Calculated properties

According to PBE, Hg2ZnCdTe4 (I-42m) has a volume of 35 Å³ per atom. According to r²SCAN+rVV10, the (010) surface of Ni2GeSi (Pmc21) (5.7 Å film) has a work function of 4.5 eV. At the revPBE level, tetragonal Ni2HfSi2 (I4/mmm) shows a density of states within about 0.2 eV of the Fermi level of 0.519 states/eV per atom. According to HSE03, a neutral Al-on-In antisite (site 2 of 2) in InAl2Sb3 (P1) (24-atom cell) has a calculated widest gap near the Fermi level of 1.421 eV and a calculated gap between filled and empty levels of 1.421 eV. According to PET-OMat-S (machine-learned potential), trigonal In3TeSeS (P3m1) (remark: without LO-TO splitting) has a top optical phonon of 167 cm⁻¹. At the PBEsol level, the (100) surface of In2AlNAs2 (Imm2) (5.8 Å film) shows an ionization potential of 4.7 eV. At the HSE06 level, tetragonal ordered Ba0.5Ca0.5TiO3 (P4/mmm) shows a calculated band gap of 3.2 eV. According to HSE06, a film with its surfaces parallel to the (001) planes of RbBr (t ≈ 10 Å, outermost Rb atoms replaced with K) has a calculated band gap of 5.4 eV. At the RPBE level, SnHf2SiO8 (P2) (remark: doubtful: it includes the strain energy of another functional's geometry) shows an energy of formation of -2.5 eV per atom. At the r²SCAN+SOC level, the (100) surface plane of monoclinic InAu2Sb (P2_1/m) (film thickness 11.2 Å) (remark: doubtful: it includes the strain energy of another functional's geometry) shows a surface energy of 0.5 J/m². At the PBE level, the point defect Zr(i)[0] in monoclinic ordered Hf0.5Zr0.25Ti0.25O2 (Pm) (24-atom simulation cell, with respect to the elemental phases) (remark: doubtful: it includes the strain energy of another functional's geometry) shows a defect formation energy of 3.4 eV. According to PBEsol, rhombohedral CrAgS2 (R3m) has a lattice constant a of 3.475 Å, a lattice constant c of 19.99 Å, a density of 5.338 g/cm³, a mean distance to the nearest neighbour of 2.374 Å and a shortest distance between two atoms of 2.354 Å. In the lab, it shows a = 3.488, c = 20.414 Å (4 K, diffraction). At the PBE+D3(BJ) level, ZrS3 (P21/m) shows a highest zone-centre vibration of the computed cell of 514.8 cm⁻¹. According to r2SCAN, the (001) surface plane of orthorhombic HgAg2Sr (Cmcm) (film thickness 15.1 Å) has a work function of 3.6 eV. According to RPBE, the point defect S(N) (4-fold site) in monoclinic BaSiN2 (P2_1/c) (substituted fraction x = 1/16) has a net spin moment of the cell of 1 μB and a largest spin moment on one atom of 0.165 μB. According to PBEsol, the (010) surface plane of orthorhombic ordered Ta0.5Nb0.5As0.5P0.5 (Imm2) (film thickness 6.8 Å) (remark: doubtful) has a density of states within about 0.2 eV of the Fermi level of 0.465 states/eV per atom. According to PBEsol, monoclinic Sn2HfGeO8 (P2/m) has a mean electronic relative permittivity of 4.606 and a long-wavelength refractive index (mean over directions) of 2.146. At the PBE level, hexagonal CdCu2Li (P6_3/mmc) (remark: doubtful: it includes the strain energy of another functional's geometry) shows an energy of formation of 0.0 eV per atom. According to HSE06@PBE, the (10-10) surface plane of WZ AlAs (film thickness 6.9 Å) has an electron affinity of 3.5 eV. As measured, AlAs (zincblende, F-43m) has an electron affinity of 3.5 eV (298 K). At the LDA level, a 2D form of orthorhombic SbP (Aem2) (layer number N = 1) (remark: doubtful) shows an electron affinity of 4.3 eV. At the r2SCAN level, the (110) surface of SnHfO4 (I41md) (9.7 Å film) shows an ionization potential of 8.2 eV. At the revPBE level, In substituting for Li (next to 4 Bi and 4 Li) in cubic Li3Bi (Fm-3m) (2.08% In) (remark: doubtful: the moment doesn't fit the electron count, so bands are partly filled on this k-mesh) shows a calculated gap between filled and empty levels of 0.000 eV. According to PBE, the (10-11) surface plane of CaAl2Si2-type Cd2BaAs2 (film thickness 7.1 Å) has an electron affinity of 3.0 eV. According to r2SCAN, the (100) surface plane of tetragonal V3B2 (P4/mbm) (film thickness 11.5 Å) has a work function of 4.1 eV. According to r2SCAN, cubic MgO (Pm-3n) has a calculated band gap of 3.3 eV. As measured, MgO (Fm-3m) has a band gap of 7.8 eV (direct). According to LDA, B substituting for C (4-fold site) in a sheet of Pb3SiC2 (1 in 8) (remark: doubtful) has a work function of 5.0 eV. At the HSE06@PBE level, the (001) surface plane of β-PtI2 (film thickness 13.6 Å) shows a calculated smallest direct gap of 1.373 eV. At the rev-vdW-DF2 level, the neutral vanadium self-interstitial in hexagonal VMoTe4 (P-6m2) (supercell size: 24 atoms) shows a largest shift of a host atom of 0.326 Å. According to PBE+D3(BJ), the point defect Bi(Mo) (site 2 of 2) in trigonal Mo2WNbS8 (P3m1) (substituted fraction x = 1/6) has a density of states within about 0.4 eV of the Fermi level of 0.277 states/eV per atom. At the r2SCAN level, the (110) surface of ZnSnSb2 (I-42d) (8.9 Å film) shows an electron affinity of 4.5 eV. At the PET-OMat-S (machine-learned potential) level, trigonal GaAl2In3N6 (P31m) shows a bulk modulus of 144 GPa. According to SevenNet-0 (machine-learned potential), the point defect O(i)[0] in rhombohedral ordered MgS0.5Se0.5 (R3m) (32-atom simulation cell, with respect to the elemental phases) has a defect formation energy of -0.5 eV.